First-principles data

| Compound | Space group | Case | Method | Volume [Å³/atom] | observed |
|---|---|---|---|---|---|
| Y$_2$Mn$_2$CoCuGe$_4$ | C222 | - | r2SCAN | 17.1 | - |
| rocksalt barium telluride | - | +1.5% equibiaxial strain in (110) | PET-OMat-S (machine-learned potential) | 45.4 | unstrained BaTe (Fm-3m): volume 42.62 Å³/atom (diffraction) |
| LiZrIrGe | F$\bar{4}$3m | - | r2SCAN | 15.3 | - |
| TaW$_2$Cr | Imm2 | - | LDA | 14.8 | - |